First-principles data

Q: What does Tersoff (force field) give for B3 ZnO (-1% axial strain in the [001] direction)?
A: The energy relative to the unstrained structure is 0.337 meV atom⁻¹ and the σ (uniaxial, tension positive) is -0.855 GPa.

Task: estimate the PBEsol+D3(BJ) result for Ca2ZnAs2 [I4/mmm].
Answer: formation enthalpy -0.77 eV atom⁻¹

Task: estimate the DFT (PBEsol) result for tetragonal indium gallium nitride (InGa2N3) [I-4m2].
Answer: cell volume per atom 12.7 A^3/atom

Q: What does DFT (r2SCAN) give for 6H-SiC [P63mc] (+1.5% uniaxial strain along [0001])?
A: The harmonic average of the effective mass of holes over crystal directions is 0.675 m_0, the energy relative to the unstrained structure is 3.891 meV atom⁻¹ and the σ (uniaxial, tension positive) is 8.304 GPa.
In the lab, unstrained SiC (6H, P63mc) shows a hole mass of 1 m_e.

Q: What does MACE-MPA-0 (machine-learned potential) give for trigonal ordered Sc0.5In0.5N [P3m1] (biaxial ε∥ = +1.2%, (0001) plane)?
A: The cell volume per atom is 15.4 A^3/atom.

Task: estimate the DFT (PBEsol) result for tetragonal cadmium fluoride (CdF2) [P4_2/mnm].
Answer: elastic tensor component C44 19.06 GPa and Poisson's ratio from the Hill-averaged bulk and shear moduli 0.389
Experiment gives CdF2 (fluorite, Fm-3m) a Poisson's ratio of 0.36 (295 K, Hill average of single-crystal constants, ultrasonic pulse).

Task: estimate the DFT (r2SCAN) result for hcp Y [P63/mmc].
Answer: bulk resistivity × MFP, basal plane 16.36 10⁻¹⁶ Ω m² and ρ × λ parallel to the c axis 6.384 10⁻¹⁶ Ω m²

Task: estimate the PET-OMAD-S (machine-learned potential) result for TaNbC2 [P-3m1].
Answer: elastic tensor component C44 155.1 GPa, Poisson's ratio from the Hill-averaged bulk and shear moduli 0.261, polycrystalline P-wave velocity 6.815 km s⁻¹, polycrystalline transverse sound velocity 3.878 km s⁻¹ and elastic-constant Debye temperature TD 570.3 K

Task: estimate the revTPSS result for cubic calcium fluoride (CaF2) [Fm-3m].
Answer: calculated E_gap 7.48 eV
Experimentally, it has a band gap of 12.0 eV (298 K).

Q: What does DFT (PBEsol) give for wurtzite BP (pressurized to 2 GPa)?
A: The cell volume per atom is 11.4 A^3/atom.
When BP (F-43m) at ambient pressure is measured, the volume is 11.77 Å³/atom (diffraction).

Task: estimate the DFT (PBEsol) result for nickeline (NiAs) (-0.75% axial strain in the [0001] direction) (remark: without LO-TO splitting).
Answer: highest optical phonon frequency at Γ 309 cm-1

Task: estimate the PET-OMAD-S (machine-learned potential) result for antifluorite Na2Se.
Answer: Poisson's ratio from the Hill-averaged bulk and shear moduli 0.252, polycrystalline P-wave velocity 3.963 km s⁻¹, polycrystalline transverse sound velocity 2.282 km s⁻¹ and elastic-constant Debye temperature TD 254.7 K

Task: estimate the DFT (PBEsol) result for tetragonal sodium zinc arsenide (NaZnAs) [P4/nmm] (biaxial ε∥ = -1.5%, (001) plane) (remark: without LO-TO splitting).
Answer: highest optical phonon frequency at Γ 231 cm-1

Task: estimate the DFT (PBEsol) result for SrAlSiH [P3m1] (-2.25% biaxial strain in the (0001) plane, other dimensions held).
Answer: energy relative to the unstrained structure 12.52 meV atom⁻¹ and half-trace of the in-plane stress tensor (compression negative) -4.899 GPa

Q: What does DFT (LDA) give for rock-salt LaTe?
A: The average DOS within approximately ±0.2 eV of the Fermi level is 0.555 states/eV per atom, the average electron speed at the Fermi level is 8.505 10⁵ m/s, the modulus of rigidity (Hill average) is 24.57 GPa, the Hill Young's modulus EH is 65.70 GPa, the elastic tensor component C11 is 175.2 GPa and the elastic tensor component C12 is 13.17 GPa.

Task: estimate the optB86b-vdW result for tetragonal hafnium niobium germanide (HfNbGe2) [P4/mmm].
Answer: cell volume per atom 19.0 A^3/atom